Computed values

According to PBEsol, an intermetallic SrPdZnGa2(100) slab (I-4m2, #119) (t_film = 4.4 Å) has a work function φ of 3.44 eV.

At the r2SCAN level, a (10-10)-oriented surface of TaWN (tantalum tungsten nitride) (P31m, #157) (t_film = 18.0 Å) shows a density of electronic states g(E) within roughly 0.2 eV on either side of the Fermi level of 0.505 states/eV per atom.

At the PBEsol level, Ga2Cs2As2O (C2/m, #12) (remark: doubtful) shows a harmonic average of the effective mass of holes over crystal directions of 0.448 m0.

At the r2SCAN level, In substituting for Sb (site 2 of 2) in GeSb2Te4 (GST-124) (R3m, #160) (site fraction 1/8) (remark: doubtful: it includes the strain energy of another functional's geometry) shows a ΔE_sub of -0.69 eV.

According to PBEsol, Br substituting for O in pyrite-type ruthenia (site fraction 1/16) has a density of electronic states g(E) within roughly 0.4 eV on either side of the Fermi level of 0.525 states/eV per atom.

According to DD-r²SCANH, Sn substituting for Ge in Cu2GeS3 (Cmc21) (1 in 6) has a calculated largest eigenvalue gap in the neighborhood of the Fermi level of 1.199 eV and a calculated HOMO-LUMO gap of 1.199 eV. Measurements on undoped Cu2GeS3 (Cc) find a band gap of 1.59 eV (exciton photoluminescence).

At the HISS level, the (11-20) surface of KHS (R3m) (4.9 Å film) shows a calculated electronic band gap of 4.60 eV.

At the LDA level, a two-dimensional structure of TiP2O6F2 (P-3, #147) (number of layers: 2) shows an ionization potential (IP) of 8.55 eV.

At the r²SCAN+SOC level, a (11-20)-oriented surface of HfTiN (hafnium titanium nitride) (P3m1, #156) (t_film = 15.5 Å) (remark: doubtful: it includes the strain energy of another functional's geometry) shows a surface energy of 2.37 J/m².

According to HSE12s+SOC, a slab cut parallel to the (110) plane of intermetallic La3AuZn2 (≈8 Å thick, Au → Cu substitution at the outermost Au sites) has a density of electronic states g(E) within roughly 0.2 eV on either side of the Fermi level of 0.903 states/eV per atom.

According to r2SCAN, Al6AsN5 (P31m, #157) has a median ħω of optical transitions of 7.636 eV and an enthalpy of mixing ΔH_mix from the P63mc end members AlN and AlAs of 180.6 meV atom⁻¹.

At the HSE06 level, an intermetallic Fe3Pt2Ni(101) slab (P4/mmm, #123) (t_film = 10.3 Å) shows a density of electronic states g(E) within roughly 0.2 eV on either side of the Fermi level of 0.278 states/eV per atom, a spin polarisation near the Fermi level of -22.87 % and a maximum local spin moment of 3.525 Bohr magnetons.